Computed values

When CuIn5Te8 (alloy, I-42m) is measured, the band gap is 0.94 eV (UV-vis absorption). According to hybrid DFT (HSE06), the copper indium telluride CuIn5Te8 (P-4) has a calculated direct band gap of 1.06 eV.
According to DFT (r2SCAN), W3Al (Pm-3n) has a spin polarization of the current (negative for minority spin) of 0.00 %, a minimum plasma energy ħω_p over all directions of 4.64 eV, a largest plasma energy ħω_p along any direction of 4.64 eV, a resistivity–mean free path product of 13.3 10⁻¹⁶ Ω m², a ρλ figure of merit along the optimum axis of 13.3 10⁻¹⁶ Ω m² and a ρλ along the worst axis of 13.3 10⁻¹⁶ Ω m².
According to DFT (r2SCAN), the (021) surface of MoCr3 (Cmcm) has a surface energy per unit area of 2.67 J/m².
At the DFT (r2SCAN) level, the strontium zinc fluoride Sr2ZnF2 (I4/mmm) shows a modulus of rigidity (G) of 17 GPa and a Young's modulus E of 43 GPa.
At the DFT (r2SCAN) level, the titanium vanadium carbide Ti2VC3 (P-3m1) shows a volume per atom of 9.7 Å³/atom.
At the DFT (r2SCAN) level, PtGe2 (Pnnm) shows a spin polarization of the current (negative for minority spin) of 0.00 %, a minimum plasma energy ħω_p over all directions of 3.90 eV, a largest plasma energy ħω_p along any direction of 5.00 eV, a resistivity–mean free path product of 17.1 10⁻¹⁶ Ω m², a ρλ figure of merit along the optimum axis of 14.0 10⁻¹⁶ Ω m² and a ρλ along the worst axis of 19.9 10⁻¹⁶ Ω m².
At the DFT (r2SCAN) level, ordered In0.25Ga0.75N (Cm) shows a calculated Kane energy E_P of the lowest direct interband transition of 2.71 eV.
According to DFT (r2SCAN), LiPd6In8 intermetallic (R-3) has a formation energy of -0.56 eV/atom.
According to DFT (r2SCAN), the (110) surface of PaVO5 (C2/c) has an ionization potential of 8.70 eV.
According to r²SCAN+U, a (110)-oriented surface of cesium potassium molybdenum fluoride Cs2KMoF6 (Fm-3m) has a surface energy per unit area of 0.37 J/m².
At the DFT (PBEsol) level, a (10-12)-oriented surface of LuCo3Be2 intermetallic (P6/mmm) shows a workfunction of 4.00 eV.
In the lab, Cr2F5 (C2/c) shows an ordered moment of 2.66 μB (for Cr, 2 K, neutron powder diffraction). At the r²SCAN+rVV10 level, dichromium pentafluoride (C2/c) shows a maximum local magnetic moment of 3.02 μB, a net magnetization of 0.00 T and a magnetic energy difference ΔE = E_other − E_FM (lowest-energy other order) of -10 meV per magnetic atom.
At the DFT (r2SCAN) level, Co3Ni8 (C2/m) shows a bulk modulus of 221 GPa.
According to DFT (r2SCAN), KLi4Pb8 intermetallic (I4/mmm) has a mass density of 8.02 g/cm³, a signed distance to the hull of all other phases (positive above) of 18 meV per atom, a cohesive energy of the solid of 2.53 eV/atom and a Fermi-level density of states of 0.30 per eV per atom.
According to r²SCAN, harmonic, LuAl(BO3)2 (R-3) has a lowest Γ-point optical phonon frequency (r2SCAN, negative if imaginary) of 141 cm^-1, a highest Γ-point phonon frequency without LO-TO splitting (r2SCAN) of 1261 cm^-1, an ω_min at cell-doubling q-points (r2SCAN, negative if imaginary) of 73 cm^-1, a r2SCAN most negative phonon frequency (0 if no imaginary modes) of 0 cm^-1, a maximum phonon wavenumber at the r2SCAN level of 1412 cm^-1 and an average phonon frequency ⟨ω⟩ calculated with r2SCAN of 559 cm^-1.
According to DFT (r2SCAN), the strontium zinc oxide SrZn2O3 (Pmn2_1) has a high-frequency relative permittivity of 3.96, a min ω_opt(Γ) of 69 cm^-1, a max. Gamma-point phonon frequency (incl. LO/TO splitting) of 621 cm^-1, a mean polar phonon frequency of 239 cm^-1 and a smallest eigenvalue of the total (electronic + ionic) static dielectric tensor of 9.47.